First-principles data

Compound	Space group	System	Method	Result	experimental value
palladium diarsenide	Pa-3	neutral Pd_{As}, supercell of 24 atoms	LDA	density of states within about 0.4 eV of the Fermi level 0.283 states/eV per atom	-
anatase-type ZrO2	I41/amd	(001) surface, 10.7 Å film	PBE	computed band gap 3.21 eV	bulk ZrO2 (P21/c): band gap = 5.5 eV
normal spinel dizinc stannate	-	-	MACE-MPA-0 (machine-learned potential)	formation energy -1.56 eV/atom	-
(0 1 0)-oriented TiHfN2 surface	C2/m	d_slab = 9.3 Å	LDA	work function 3.00 eV	-
IrNiPt6Si8	Cm	-	PET-OMat-S (machine-learned potential)	volume 14.8 Å³/atom	-
(11-20)-oriented sodium ferrite surface	R-3m	d_slab = 5.7 Å	r2SCAN	largest spin moment on one atom 3.783 μB	-
(1 0 0)-oriented hafnium germanate surface	Cmmm	d_slab = 13.1 Å	PBEsol	surface energy 0.97 J/m2	-
L21 InAu2Lu	-	-	SCAN	density of states within about 0.4 eV of the Fermi level 0.360 states/eV per atom	-
Ga4P3As	R-3m	Se_{As}, substituted fraction x = 1/4	PBE	lattice constant a 7.885 Å; lattice constant c 19.54 Å; mean distance from the doped site to its 4 nearest neighbours 2.549 Å; change in volume per atom 0.796 %	-
TaHfTe4	P2/m	two-dimensional crystal, layer number N = 1	rev-vdW-DF2	formation energy -0.44 eV/atom	-
(1 0 0)-oriented GeSi2 surface	I-4m2	H-capped slab of thickness 7.9 Å	HSE06	ionization potential 5.10 eV	-
germanium monotelluride	-	(11-20)-cut slab, film thickness ~13 Å	RPBE	computed band gap 0.69 eV	-
CoPdSi4	P4/mmm	-	PBEsol	lattice constant a 3.790 Å; lattice constant c 5.836 Å	-
Co4MoTa	F-43m	Mn_{Ta}, substituted fraction x = 1/4	PBEsol	density of states within about 0.4 eV of the Fermi level 1.537 states/eV per atom; spin polarisation near the Fermi level -4.81 %; net spin moment of the cell 2.856 μB; largest spin moment on one atom 1.955 μB	-
(10-10)-oriented ReNbSi surface	P-62m	d_slab = 17.7 Å	PBE	density of states within about 0.2 eV of the Fermi level 0.563 states/eV per atom	-
Al4CuAu	Cmme	-	PBE	formation energy -0.16 eV/atom	-